First-principles data

intermetallic RhPb2 (space group I4/mmm) by DFT (PBEsol) -> Allen–Dynes logarithmic average frequency 5.1 meV, defect-free London length λ_L 68 nm, superconducting coherence length in the clean limit 27 nm, superconducting gap variation over the Fermi surface 65 %, λ_ep⟨(ħω)²⟩ 76 meV²
KP2N3F2 (space group Pmn2_1) by DFT (r2SCAN) -> E_f -1.51 eV/atom
cesium octahydridotriborate (space group Cmc2_1) by hybrid DFT (HSE06) -> calculated VBM–CBM gap 7.27 eV
rubidium gold hydride RbAuH2 (space group I4/mcm) by hybrid DFT (HSE06) -> calculated VBM–CBM gap 1.99 eV
MgBeF4 (space group I-4) by DFT (r2SCAN) -> atomic volume 19.3 A^3/atom
CaMg2 (space group Fd-3m) by DFT (r2SCAN) -> E_f -0.13 eV/atom [experiment: CaMg2 (C14 Laves, P63/mmc): formation enthalpy -42 kJ/mol, or -0.145 eV/atom]
α-glycine (C2H5O2N) (space group P21/c) by r2SCAN+D4 -> E_f -0.63 eV/atom [experiment: formation enthalpy -528.4 kJ/mol, or -0.5476 eV/atom (298.15 K, Active Thermochemical Tables evaluation)]
LuH (space group R-3m) by DFT (PBEsol) -> density 9.48 g/cm3, D(E_F) 0.57 per eV per atom
coesite (silicon(IV) oxide) by DFT (r2SCAN) -> atomic volume 11.5 A^3/atom [experiment: volume 12.71 Å³/atom (diffraction)]
LiSb3O7 (space group Pc) by r2SCAN+rVV10 -> atomic volume 11.6 A^3/atom
Nb3VB4O16 (space group P-4m2) by DFT (r2SCAN) -> atomic volume 8.7 A^3/atom
nickel mercury tin sulfide Ni3HgSnS2 (space group R-3m) by phonons alone in PBEsol, at 300 K -> electron MFP at 300 K 9.3 nm
yttrium copper telluride YCuTe2 (space group P6_3mc) by HSE06+D3 -> atomic volume 26.9 A^3/atom
lanthanum osmium carbide LaOsC (space group P4/mmm), NM calculation by r2SCAN+rVV10 -> density 9.98 g/cm3, E_coh per atom 6.92 eV/atom, D(E_F) 0.562 per eV per atom
ThZrSe6 (space group Pm) by a calculation of effective masses (r2SCAN on HSE06+D3's structure, without spin-orbit coupling) -> lightest principal electron mass 0.13 mₑ, electron effective mass in the heaviest direction 3.52 mₑ, electron DOS mass 0.79 mₑ, CB to CB+1 separation ΔE at the CBM k-point 0.51 eV, minimum energy separation to the next conduction band for states near the CBM 0.36 eV, magnitude of the exchange splitting of the conduction band edge 0.00 eV
yttrium ruthenium boride YRuB2 (space group Pnma) by DFT (r2SCAN) -> rms Fermi velocity 1.77 10⁵ m/s
beryllium aluminum carbide Be4AlC3 (space group R-3m) by DFT (r2SCAN) -> magnetization M 0.00 μB/atom
RbSnSiH (space group P3m1), temperature: 300, bands: hse06, carriers: electrons, doping: 19 by strained cells' stresses (r2SCAN) -> AMSET input longitudinal modulus 54 GPa
SnIF (space group Pnma) by r2SCAN+rVV10 -> atomic volume 27.7 A^3/atom
ScNi4As2 (space group P42/mnm) by DFT (PBE) -> magnetization M 0.00 μB/atom
ordered CaZr0.25Ti0.75O3 (space group R3) by DFT (r2SCAN) -> density 4.12 g/cm3, formation energy with respect to competing phases 24 meV/atom, E_coh per atom 6.57 eV/atom
intermetallic YMgNi (space group Cmcm) by DFT (r2SCAN) -> magnetization M 0.00 μB/atom
Dion–Jacobson layered perovskite CsBa2Ta3O10 by DFT (r2SCAN) -> density 7.38 g/cm3, formation energy with respect to competing phases -6 meV/atom, E_coh per atom 6.74 eV/atom
intermetallic RhBe6 (space group P-6m2) by DFT (r2SCAN) -> calculated VBM–CBM gap 0.00 eV